Simulation summary

At the HSE06 level, WMoO6 (space group Amm2) shows a calculated E_gap of 2.52 eV. At the PBE level, BaSrHf2O6 (space group I4/mmm) shows an average volume per atom of 14.6 A^3/atom. At the WC level, La2WS6 (space group R-3) (remark: doubtful) shows a DOS near E_F (about ±0.2 eV) of 0.159 states/eV per atom. At the SCAN level, Ga2AlP3 (space group P3m1) (+2% uniaxial strain along [0001], other dimensions held) shows a calculated E_gap of 1.83 eV. According to MACE-MPA-0+D3(BJ) (machine-learned potential), AgLiCl2 (space group R-3m) (-1% uniaxial strain along [0001]) (remark: without LO-TO splitting) has a top zone-centre optical mode of 290 cm⁻¹. According to HSE06@PBE, ZnSiO3 (space group Cm) (+2% biaxial strain in the (001) plane) has a calculated lowest direct bandgap of 2.937 eV. At the PBEsol level, GeHfO4 (space group Cmmm) shows a harmonic average of the effective mass of holes over crystal directions of 1.696 m_e. When BaRuO3 (R-3m) is measured, the volume is 13.78 Å³/atom (diffraction). At the PBEsol level, 4H-BaRuO3 (space group P63/mmc) shows an average volume per atom of 13.3 A^3/atom. According to PBE, Ta2O5 (space group Cmmm) (-3% uniaxial strain along [100]) (remark: doubtful) has a harmonic average of the effective mass of holes over crystal directions of 2.337 m_e. According to MACE-MPA-0 (machine-learned potential), Cr3Co3Bi2 (space group P-6m2) has an elastic constant C44 of 26.73 GPa. According to PBE+D3(BJ), ReSSe (space group P-6m2) (on the lattice of WSSe) has a DOS near E_F (about ±0.2 eV) of 0.833 states/eV per atom, a spin polarization ratio near the Fermi energy of 15.00 % and a largest atomic spin magnetic moment of 0.364 μ_B. At the LDA level, CoCdSb2S2 (space group Pm) (-2% biaxial strain in the (001) plane) shows a DOS near E_F (about ±0.2 eV) of 0.265 states/eV per atom, an E_strain of 7.524 meV/atom and an average in-plane stress (tensile positive) of -2.983 GPa. According to PET-OMAD-S (machine-learned potential), CdSnAsBi (space group R3m) has a softest optical mode frequency at q = 0 (negative if unstable) of 30.67 cm⁻¹. According to PBE, WMoN2 (space group Pmm2) (-3% biaxial strain in the (100) plane, other dimensions held) has an average nearest-neighbor distance ⟨d_NN⟩ of 2.134 Å, a shortest N–neighbor distance in the first coordination shell of 2.114 Å and a d_max from N to its first coordination shell of 2.163 Å. At the MACE-MPA-0 (machine-learned potential) level, Ge3Se2O4 (space group C2) shows a ΔH_f of -1.14 eV atom⁻¹. At the PET-OMat-S (machine-learned potential) level, Pd4Au3Ag2In3 (space group P-3m1) (at 12 GPa) shows an average volume per atom of 16.3 A^3/atom.